formula	symmetry	case	functional	remark	result	lab value
Au₂CdGeSe₃Te	Cm	-	GGA-PBEsol	-	volume 27 Å3/atom	-
AgCu₂Zn	P4/mmm	-	HSE12s	-	C13 87.95 GPa; C33 122.8 GPa; C44 58.50 GPa; Poisson's ratio (Hill) 0.335; isotropic aggregate V_P 4.111 km s⁻¹; v_t (polycrystal) 2.046 km s⁻¹	-
AgAuCe₂Si₂	P3m1	-	PBEsol+SOC	-	net magnetic moment μ 0.3 Bohr magnetons per atom	-
GeSc₄Se₂Sn	P2/m	-	WC	-	reflectance at 589 nm 46.06 %; real part of the complex refractive index at 589 nm 2.925; extinction coefficient at 589 nm 2.507; real part of the complex refractive index at 193 nm 1.473; extinction coefficient at 193 nm 1.771	-
Cu₃SbSn₂	P4/mmm	-	GGA-PBEsol	-	volume 18 Å3/atom	-
CoCu₆	R3̄	-	GGA-PBEsol	-	formation energy per atom 0.1 eV atom⁻¹	-
Na₂S₂Sr	I4/mmm	-	GGA-PBEsol	-	lowest optical-branch frequency at the BZ center (negative for an imaginary mode) 26.54 cm⁻¹; orientationally averaged electronic relative permittivity ε_r,∞ 4.833; long-wavelength refractive index n_∞ averaged over polarisation directions 2.198; optical birefringence (extraordinary minus ordinary) 0.073	-
Cl₆RhSr	R3̄m	-	BEEF-vdW	-	density of states within about 0.2 eV of the Fermi energy 0.713 states/eV per atom; spin polarization near the Fermi level -85.41 %; highest spin magnetic moment among all atomic sites 0.559 μB	-
ZnPbP2	Aem2	-	GGA-PBEsol	-	formation energy per atom 0.0 eV atom⁻¹	-
tetragonal strontium stannate	I4/mcm	-	r2SCAN+D3(BJ)	-	median photon energy of the optical transitions 9.619 eV	-
LiPt₈	I4/mmm	-	SOGGA	-	formation energy per atom -0.2 eV atom⁻¹	-
aluminum	R3̄m	-	GGA-PBEsol	-	density of states within about 0.2 eV of the Fermi energy 0.418 states/eV per atom; mean magnitude of the group velocity on the Fermi surface 12.38 10⁵ m/s; G_VRH 27.00 GPa; VRH-averaged elastic modulus E 72.88 GPa; C11 126.7 GPa; C12 61.54 GPa	Al (fcc, Fm-3m): shear modulus = 25 GPa (298 K), Young's modulus = 70 GPa
CuPd₂Sn	P4/mmm	-	r²SCAN	-	density of states within about 0.2 eV of the Fermi energy 0.393 states/eV per atom; mean magnitude of the group velocity on the Fermi surface 6.904 10⁵ m/s; G_VRH 50.08 GPa; VRH-averaged elastic modulus E 135.8 GPa; C11 203.8 GPa; C12 124.9 GPa	-
In₃O₆Sb	P2₁/m	-	r²SCAN	-	formation energy per atom -1.6 eV atom⁻¹	-
Al₃Co₃Ti₂	P4mm	-	EAM (force field)	-	volume 15 Å3/atom	-
BaRhO3	P63/mmc	-	WC	-	volume 14 Å3/atom	-
AgAsBaSr	F4̄3m	-	AM05	-	lowest optical-branch frequency at the BZ center (negative for an imaginary mode) 81.86 cm⁻¹	-
O₈PSc₂V	I4̄m2	pressure: 1.5 GPa	HSE	-	calculated energy band gap 4.5 eV	ScV0.5P0.5O4 (alloy, I41/amd) at ambient pressure: band gap = 3.46 eV (295 K, diffuse reflectance)
C₁₀H₁₂N₄O₅Se	P1	-	HISS	-	calculated lowest direct bandgap 4.595 eV	-
AgRu	R3̄m	-	vdW-DF2	-	formation energy per atom 0.5 eV atom⁻¹	-
Cd₂HgMg₃Se₆	P3m1	pressure: 2 GPa	HSE	-	unit-cell parameter a 4.241 Å; c-axis length 20.60 Å; mass density 5.033 g/cm3; average nearest-neighbor distance ⟨d_NN⟩ 2.574 Å; min. Cd–1NN distance 2.615 Å; distance from cadmium to the furthest atom in its first coordination sphere 2.634 Å	-
CdGeNa₂Se₂Te₂	Fmm2	-	HSE	-	calculated energy band gap 0.9 eV	-
In₂Se₅	Cc	-1% strain applied along the [100] axis	r2SCAN+D3(BJ)	-	calculated energy band gap 1.5 eV	-
B2AsSb	R3m	-	r²SCAN	-	B_0 118 GPa	-
CrCsSe₂	R3̄m	-	OFR2	-	net magnetic moment μ 0.8 Bohr magnetons per atom	-
CrPPd₅	P4/mmm	-	PBEsol+DMFT	-	maximum long-time d-shell magnetic moment in the paramagnetic phase 4.214 μB; instantaneous d-shell moment (maximum over sites) 4.323 μB	-
hafnium ditelluride	P3̄m1	-	GGA-PBEsol	-	lowest optical-branch frequency at the BZ center (negative for an imaginary mode) 103.3 cm⁻¹	-
As₂FeN₂SnTh₂	P4̄m2	-	BEEF-vdW	-	reflectance at 589 nm 42.00 %; real part of the complex refractive index at 589 nm 4.202; extinction coefficient at 589 nm 1.386; real part of the complex refractive index at 193 nm 1.177; extinction coefficient at 193 nm 2.173	-
SnW₃	Pm3̄n	-	GGA-PBEsol	-	Poisson's ratio (Hill) 0.306; isotropic aggregate V_P 4.987 km s⁻¹; v_t (polycrystal) 2.635 km s⁻¹; Θ_D (elastic) 344.4 K	-
VPt2S6	R-3	spins alternating (10-11) planes	mBEEF	doubtful: it includes the strain energy of another functional's geometry	energy relative to the ferromagnetically initialized configuration -132.6 meV per V atom	-
CoPdSi₂	P4mm	-	GGA-PBEsol	without LO-TO splitting	maximum zone-center phonon frequency (no LO-TO splitting) 388 cm⁻¹	-
CrMo₂N₄Ti	Imma	-	r²SCAN	doubtful	net magnetic moment μ 0.4 Bohr magnetons per atom	-